Calculated properties

| Compound | Symmetry | Case | Method | Remark | Result | lab value |
|---|---|---|---|---|---|---|
| Ge$_{5}$Si$_{8}$Sn | R3m | neutral v$_{\mathrm{Si}}$ center (site 8 of 8), periodic cell with 42 atoms | optB88-vdW | doubtful: a label or description may not fit the structure that was computed | density of states within about 0.4 eV of the Fermi energy 0.147 states/eV per atom | - |
| Cl$_{2}$Fr$_{4}$O | - | (100)-oriented film, around 14 Å in thickness, indices relative to the ordered structure's axes, outermost Fr exchanged for Cs | r²SCAN | - | ionisation energy 2.11 eV | - |
| pyrite-type magnesium peroxide | - | In$_{\mathrm{Mg}}$ center, with 12.5% indium | rev-vdW-DF2 | - | computed largest energy gap near the Fermi level 2.931 eV; computed highest occupied to lowest unoccupied eigenvalue gap 0.000 eV | MgO2 (Pa-3): optical gap 4.41 eV (nanostructure, UV-Vis absorption) |
| MnRh$_{2}$Sb | I4/mmm | (100) facet, 6.1 Å thick film | r2SCAN+rVV10 | doubtful: it includes the strain energy of another functional's geometry | surface energy γ 1.79 J/m² | - |
| Se$_{3}$Te$_{3}$TiZr$_{2}$ | P3m1 | P$_{\mathrm{Se}}$ center (site 3 of 3), sublattice concentration 1/12 | rVV10 | - | substitutional energy 1.43 eV | - |
| Ag2CuSnSe4 | I-4 | Fe substituting for Cu, 1 in 4 | PBEsol+DMFT | - | maximum dynamically screened moment of a d shell in the paramagnetic state 3.237 μB; maximum instantaneous local moment of a d shell 3.322 μB | - |
| Cs2HfCl4Br2 | C2/m | (100) surface, 12.7 Å film | PBEsol | - | ionisation energy 6.10 eV | - |
| SrCdH4F8 | F222 | - | PBEsol | - | formation energy from the elements -2.30 eV/atom | - |
| AgAuS$_{4}$ | P2/c | Se$_{\mathrm{S}}$ center (site 1 of 2), sublattice concentration 1/16 | r²SCAN | - | substitutional energy 0.03 eV | - |
| Fe$_{5}$Ir | P4/mmm | (110) facet, 7.9 Å thick film | optB88-vdW | - | density of states within about 0.2 eV of the Fermi energy 1.067 states/eV per atom; spin polarization around the Fermi energy -9.42 %; maximum spin magnetic moment on a single atom 2.934 μB | - |
| AuSn | Pm$\bar{3}$m | - | PBEsol+D3(BJ) | - | density of states within about 0.2 eV of the Fermi energy 0.415 states/eV per atom; avg. Fermi velocity v$_{F}$ 12.97 10⁵ m/s | - |
| BaGe$_{6}$Ir$_{4}$ | I$\bar{4}$2m | (001) facet, 4.5 Å thick film | HSE12 | doubtful: it includes the strain energy of another functional's geometry | surface energy γ 1.39 J/m² | - |
| ClHfSe$_{2}$Tl | P2$_{1}$/m | (001) facet, 8.5 Å thick film | N12 | - | CBM depth below vacuum 4.29 eV | - |
| Fe$_{5}$Ti$_{4}$Zr | P4/mmm | - | r²SCAN | - | cell length a 2.980 angstrom; cell parameter along the c axis 14.96 angstrom; ρ$_{calc}$ 7.024 g/cm3; mean nearest-neighbour distance 2.566 angstrom; shortest interatomic contact 2.543 angstrom | - |
| SrCa5Se6 | C2/m | (010) surface, 12.6 Å film | HISS | - | computed bandgap energy 3.12 eV | - |
| HgMgS$_{4}$Zn$_{2}$ | R3m | (11$\bar{2}$0) facet, 9.8 Å thick film | HSEsol | - | computed bandgap energy 2.64 eV | - |